Simulation summary

Task: estimate the DFT-r2SCAN result for MnFeCo₂ (P4/mmm).
Answer: states at Fermi level 0.321 per eV per atom

Q: What does DFT-r2SCAN give for Ba₃Ag₁₁ (Immm)?
A: The net moment is 0.00 μB/atom.

Task: estimate the r2SCAN+rVV10 result for Ti₃V₂Ge₃ (P6₃/mcm) (no spin).
Answer: volume 14.9 Å³/atom

Task: estimate the DFT-HSE06 result for Ca₃SnV₁₂O₃₂ (P1).
Answer: volume 13.7 Å³/atom

Task: estimate the PET-MAD result for C11b molybdenum disilicide(110) surface.
Answer: adsorption energy of whole H2 by a learned potential, which relaxed the structures -0.68 eV

Q: What does r2SCAN+rVV10 give for Tl3BiTe2 (I4/mmm)?
A: The shear modulus is 15 GPa and the Young's modulus is 40 GPa.

Task: estimate the r2SCAN+rVV10 result for TiTa₈ (I4/mmm).
Answer: bulk modulus 190 GPa

Task: estimate the DFT-r2SCAN result for YHfN₂(101̄4) surface (R3̄m) (slab: large).
Answer: adsorption energy of NH3 by r2SCAN -0.78 eV

Q: What does DFT-HSE06 give for Ga₂SiI₈ (C2/m)?
A: The calculated least direct gap is 2.61 eV.

Task: estimate the DFT-r2SCAN result for Ti₃Mo₃B₄(122) surface (Amm2).
Answer: surface energy 3.06 J/m2

Q: What does a fit to the RPA's screening (on r2SCAN's bands) give for Cd₅Se₄S (P3m1)?
A: The inverse range of the screening is 1.17 Å⁻¹.

Q: What does r2SCAN+rVV10 give for BaHfN₂ (P4/nmm)?
A: The shear modulus is 45 GPa and the Young's modulus is 120 GPa.

Q: What does RPBE give for BaMgSi(001) surface (P4/nmm)?
A: The adsorption energy of N by RPBE is 0.43 eV.

Q: What does DFT-r2SCAN give for LaRhGe(001) surface (P4/nmm)?
A: The work function is 2.22 eV.

Task: estimate the r2SCAN0 result for calcium magnesium orthosilicate olivine.
Answer: net moment 0.00 μB/atom

Task: estimate the a fit to the RPA's screening (on r2SCAN's bands) result for Cd₂TiO₄ (Pbam).
Answer: inverse range of the screening 1.43 Å⁻¹

Task: estimate the r2SCAN+rVV10 result for Zr₂Se(101̄3) surface (P6₃/mmc).
Answer: surface energy 1.77 J/m2

Task: estimate the HSE06, as a correction to r2SCAN+rVV10 result for chalcopyrite copper gallium telluride(110) surface.
Answer: ionisation energy by HSE06 5.11 eV and electron affinity by HSE06 at the most stable face 3.54 eV

Task: estimate the RPBE result for the (100) surface of Ho4PdGa12 (Im-3m) (remark: on the Ga side of (100), next to Ga and Ho).
Answer: barrier to splitting gaseous N2 in RPBE 1.09 eV, barrier to splitting adsorbed N2 in RPBE 1.38 eV, transition-state energy for splitting N2 in RPBE 1.094 eV and energy of N2's fragments side by side in RPBE 0.10 eV

Q: What does an optimally tuned hybrid with spin-orbit coupling give for ScGaO3 (P63cm)?
A: The calculated band gap is 5.76 eV.

Q: What does DFT-r2SCAN give for the (10-2) surface of La3SbO3 (C2/m)?
A: The surface energy is 0.77 J/m2.

Task: estimate the r2SCAN+rVV10, from the Fermi surface result for Zr2RhCu (P21/m).
Answer: mean plasma frequency 2.98 eV

Q: What does DFT-r2SCAN give for α-strontium phosphate?
A: The volume is 12.8 Å³/atom.
Experimentally, Sr3(PO4)2 (R-3m) has a volume of 12.76 Å³/atom (300 K, diffraction).

Task: estimate the DFT-HSE06 result for La5AuTe4 (I4/m).
Answer: calculated band gap 0.00 eV